DFT results

Sr₃CdIn₆O₁₂Te [R3m, No. 160] | PBEsol | calculated band gap 1.02 eV
HfTiAg2 [P4mm] | r²SCAN | ρ0λ within the basal plane 11.95 10⁻¹⁶ Ω m² | ρλ figure of merit for c-axis transport 20.07 10⁻¹⁶ Ω m²
Ta₂TiSi₂C₅ [P3m1, No. 156] | PET-OMAD-S (machine-learned potential) | bulk elastic modulus 197 GPa
GaBAs₂ [R3m, No. 160], at 2.5 GPa | M08-SO | calculated smallest valence-to-conduction band gap at the same k-point 3.394 eV
MgSnTe₂ [R3̄m, No. 166], at 2 GPa | HSE12s | N(E) within ~0.2 eV of EF 0.018 states/eV per atom
Mg₃Zn₃Se₅Te [P3m1, No. 156] | HSE06 | conduction-band effective mass 0.17 m0
cristobalite-like GeSe2 [I-42d] | PBEsol | unit-cell edge length a 5.787 Å | lattice constant c 9.611 Å | density 4.758 g/cm3 | ⟨dNN⟩ 2.377 Å; vs experiment: a = 5.731, c = 9.691 Å (powder X-ray diffraction); GeSe2 (amorphous): density = 4.22 g/cm³
Ti₂AlC [R3̄m, No. 166] | PBEsol (remark: without LO-TO splitting) | highest phonon wavenumber at q = 0 (without LO–TO splitting) 667 cm⁻¹
ordered Cs₀.₅Rb₀.₅Li₂P [Pmm2, No. 25] | PET-MAD-S 1.6+D3(BJ) (machine-learned potential) | mean atomic volume 23.5 Å³/atom
ordered CdS₀.₇₅Se₀.₂₅ [I4/mmm, No. 139], +2% uniaxial strain parallel to [100] | PBEsol (remark: without LO-TO splitting) | highest phonon wavenumber at q = 0 (without LO–TO splitting) 252 cm⁻¹
Ca3YLu2Ni6 [Cmmm] | PBEsol | mean atomic volume 18.4 Å³/atom
Ca₂ZnNAs [P2₁/m, No. 11] | r2SCAN+SOC (remark: doubtful: it includes the strain energy of another functional's geometry) | E_form -1.05 eV/atom
YCr₂GeSi [I4mm, No. 107] | HSE06 (remark: not the ground state) | N(E) within ~0.2 eV of EF 0.312 states/eV per atom | spin polarization around the Fermi energy -0.89 % | largest atomic spin magnetic moment 3.413 μ_B
TiNb₂Mn₃ [P4/mmm, No. 123] | r2SCAN+rVV10 | magnetic moment per atom 0.08 μB per atom
BeCuP [F4̄3m, No. 216] | PBEsol+D3(BJ) | mean atomic volume 12.0 Å³/atom
YNiCuZn [R3m, No. 160] | r²SCAN | ρph(300 K) in the ab plane 11.60 micro-ohm cm | c-axis resistivity due to electron-phonon scattering at 300 K 30.92 micro-ohm cm | total EPC strength λ 0.401 | electronic mean free path ℓ at 300 K 7.110 nm
CoPtNiSi₃ [R3m, No. 160] | LDA | calculated band gap 0.00 eV
Fr₂NbSeCl₅ [I4mm, No. 107] | r²SCAN | E_form -1.81 eV/atom
m-LaNbO₄, -2% isotropic strain within the (010) plane | r²SCAN | strain energy Es 9.266 meV per atom | mean in-plane stress σ∥ (positive = tensile) -5.416 GPa
Sc4AsSb2Bi [P2/m], -1.2% biaxial strain in the (001) plane | r²SCAN | calculated band gap 0.00 eV
Al₄SiC₄ [P6₃mc, No. 186], +0.75% uniaxial strain parallel to [112̄0] | LDA | mean atomic volume 10.9 Å³/atom; vs experiment: unstrained Al4SiC4 (P63mc): volume = 11.20 Å³/atom (298 K, diffraction)
ordered InSe₀.₅S₀.₅ [Cm, No. 8], +2% uniaxial strain parallel to [010] | HSE06+D3(BJ) | calculated band gap 1.78 eV
CdZnPb2As4 [I-4] | r2SCAN+SOC | N(E) within ~0.2 eV of EF 0.038 states/eV per atom
columbite-type SnO₂ | HLE16 | calculated band gap 1.74 eV; vs experiment: SnO2 (Pbcn): band gap = 3.74 eV (film, optical transmission)